Relaxed structures from a DFT study of interstitial Ru in Ta3N5 (Cmcm)

They can include metastable forms and reference structures, such as a clean host or a free molecule. Learned potentials proposed many of the starting structures, and made any amorphous part.

A periodic cell (N50RuTa30, charge -2), relaxed in r2SCAN with forces of up to 0.13 eV/Å left:
81
Lattice="0 -10.2616 0 0 0 10.2984 -9.6807 -5.1308 0" pbc="T T T"
Ta -7.655 -11.604 0.644
Ta -3.951 -11.606 0.615
Ta -5.809 -6.56 0.594
Ta -1.909 -6.487 0.605
Ta -0.03 -1.344 0.605
N -5.796 -12.406 0.715
N -9.647 -12.209 0.759
N -7.789 -7.057 0.755
N -3.843 -7.044 0.762
N -1.967 -1.96 0.763
Ru -5.798 -9.406 1.143
N -3.652 -9.765 1.245
N -0.022 -9.752 1.229
N -5.832 -4.706 1.241
N -1.911 -4.63 1.226
N -7.955 -9.764 1.255
Ta -9.676 -13.335 2.549
Ta -1.957 -3.08 2.548
N -7.722 -12.688 2.578
Ta -7.791 -8.218 2.595
Ta -3.847 -8.23 2.601
N -5.816 -7.674 2.562
N -1.901 -7.506 2.579
Ta -5.816 -3.146 2.564
N -3.892 -2.411 2.586
N -0.048 -2.361 2.591
N -9.679 -14.887 3.919
N -7.792 -9.768 3.946
N -3.806 -9.771 3.948
N -5.802 -4.672 3.918
N -1.944 -4.63 3.917
N -9.668 -12.212 4.391
N -5.813 -12.246 4.405
N -7.758 -7.077 4.397
N -3.865 -7.073 4.395
N -1.948 -1.958 4.398
Ta -7.735 -11.62 4.543
Ta -3.876 -11.63 4.537
Ta -1.922 -6.474 4.52
Ta -0.015 -1.344 4.517
Ta -5.807 -6.499 4.554
Ta -7.751 -8.89 5.768
Ta -3.869 -8.898 5.771
Ta -0.004 -8.879 5.759
Ta -5.812 -3.748 5.769
Ta -1.936 -3.747 5.762
N -7.745 -13.425 5.901
N -5.807 -8.302 5.915
N -1.932 -8.274 5.911
N -3.872 -3.159 5.893
N -0.002 -3.148 5.911
N -7.703 -10.74 6.382
N -3.922 -10.742 6.38
N -5.819 -5.635 6.368
N -1.915 -5.596 6.371
N -0.028 -0.463 6.373
N -5.804 -13.018 7.699
N -9.671 -12.949 7.709
Ta -7.726 -12.283 7.736
Ta -3.866 -12.287 7.736
N -7.758 -7.812 7.73
N -3.856 -7.815 7.732
Ta -5.792 -7.148 7.741
Ta -1.909 -7.13 7.728
N -1.943 -2.697 7.706
Ta -0.007 -1.995 7.724
N -3.81 -10.752 9.039
N -5.765 -5.649 9.05
N -7.806 -10.762 9.055
N -1.917 -5.589 9.061
N -0.031 -0.452 9.064
N -7.736 -13.434 9.527
N -5.815 -8.392 9.55
N -1.904 -8.251 9.537
N -3.878 -3.165 9.527
N -0.035 -3.119 9.535
Ta -7.782 -8.904 9.638
Ta -3.85 -8.899 9.645
Ta -9.678 -13.99 9.692
Ta -5.821 -3.792 9.695
Ta -1.947 -3.737 9.688

A periodic cell (N50RuTa30, charge +3, atomic moments summing to 0.9 μB), relaxed in r2SCAN with forces of up to 0.23 eV/Å left:
81
Lattice="0 -10.2616 0 0 0 10.2984 -9.6807 -5.1308 0" pbc="T T T"
Ta -0.074 -1.452 0.448
Ta -7.729 -11.682 0.6
Ta -3.884 -11.645 0.593
Ta -5.771 -6.509 0.593
Ta -1.944 -6.513 0.621
N -5.807 -12.264 0.748
N 0 -7.148 0.746
N -3.863 -7.121 0.752
N -1.951 -1.976 0.758
N -7.755 -7.012 0.868
N -9.529 -14.937 1.246
N -7.725 -9.816 1.17
N -3.861 -9.804 1.212
N -5.883 -4.671 1.23
N -1.917 -4.655 1.212
N -7.739 -12.665 2.566
Ta -7.646 -8.38 2.565
Ta -3.861 -8.288 2.565
Ta -0.001 -8.164 2.566
N -5.781 -7.645 2.565
N -9.617 -7.528 2.567
N -1.934 -7.548 2.566
Ru -8.432 -5.82 2.567
Ta -5.8 -3.123 2.565
Ta -1.954 -3.112 2.565
N -3.862 -2.499 2.565
N -9.515 -14.938 3.889
N -3.854 -9.804 3.922
N -5.874 -4.67 3.903
N -1.916 -4.654 3.922
N -7.746 -9.815 3.961
N -7.754 -7.018 4.267
N -5.807 -12.263 4.379
N -3.864 -7.122 4.377
N -0.002 -7.146 4.384
N -1.95 -1.977 4.37
Ta -7.732 -11.682 4.535
Ta -3.884 -11.645 4.539
Ta -5.771 -6.509 4.542
Ta -1.944 -6.512 4.516
Ta -0.073 -1.454 4.685
Ta -7.732 -8.961 5.788
Ta -3.88 -8.913 5.759
Ta -0.004 -8.883 5.798
Ta -5.802 -3.777 5.769
Ta -1.96 -3.811 5.774
N -7.74 -13.426 5.904
N -9.668 -8.291 5.895
N -5.828 -8.297 5.883
N -1.934 -8.314 5.895
N -3.869 -3.191 5.901
N -7.726 -10.768 6.391
N -3.894 -10.768 6.366
N -5.79 -5.631 6.364
N -1.93 -5.645 6.373
N -0.072 -0.477 6.403
N -9.679 -13.034 7.714
N -5.798 -12.996 7.715
Ta -7.715 -12.32 7.714
Ta -3.853 -12.297 7.716
N -3.883 -7.863 7.717
N -7.748 -7.841 7.715
Ta -9.676 -7.174 7.718
Ta -5.812 -7.162 7.716
Ta -1.957 -7.182 7.717
N -1.928 -2.731 7.717
N -7.755 -10.771 9.038
N -0.063 -0.476 9.029
N -3.888 -10.767 9.063
N -5.786 -5.631 9.067
N -1.931 -5.644 9.058
N -7.741 -13.426 9.525
N -9.667 -8.291 9.54
N -1.935 -8.314 9.539
N -3.87 -3.192 9.534
Ta -7.733 -8.966 9.637
Ta -0.005 -8.879 9.639
N -5.831 -8.299 9.551
Ta -3.882 -8.912 9.671
Ta -5.805 -3.777 9.657
Ta -1.963 -3.81 9.656
